{"formula": "La2Si2O7", "sg": "P21/m", "case": "+0.5% biaxial strain in the (001) plane", "xc": "r2SCAN meta-GGA", "first-shell Si bond distance (max.) [Å]": 1.678}
{"formula": "La2CoZrO6", "sg": "P4/mmm, #123", "xc": "GGA-PBEsol", "average DOS within approximately ±0.2 eV of the Fermi level [states/eV per atom]": 0.177}
{"formula": "rutile SnO2", "xc": "GGA-PBEsol", "lowest Γ-point phonon frequency excluding acoustic modes (imaginary reported as negative) [1/cm]": 104.1}
{"formula": "ordered Nb0.5Ta0.5P", "sg": "P-6m2, #187", "xc": "PW91", "remark": "doubtful", "average DOS within approximately ±0.2 eV of the Fermi level [states/eV per atom]": 0.180}
{"formula": "Ru2NiSi6", "sg": "I4/mmm", "case": "on the lattice of Co2NiSi6", "xc": "LAK", "average DOS within approximately ±0.2 eV of the Fermi level [states/eV per atom]": 0.379}
{"formula": "1T-PtSe2", "case": "under biaxial strain of -2.25% in the (0001) plane", "xc": "PBE+D3(BJ)", "strain perpendicular to the (0001) plane [%]": 3.422}
{"formula": "Pb2NBr", "case": "2D slab", "xc": "r2SCAN meta-GGA", "theoretical electronic band gap [eV]": 1.27}
{"formula": "L12 Ni3Fe", "sg": "Pm-3m, #221", "xc": "r2SCAN meta-GGA", "atomic volume [Å³ per atom]": 10.8, "observed": "volume 11.14 Å³/atom (diffraction)"}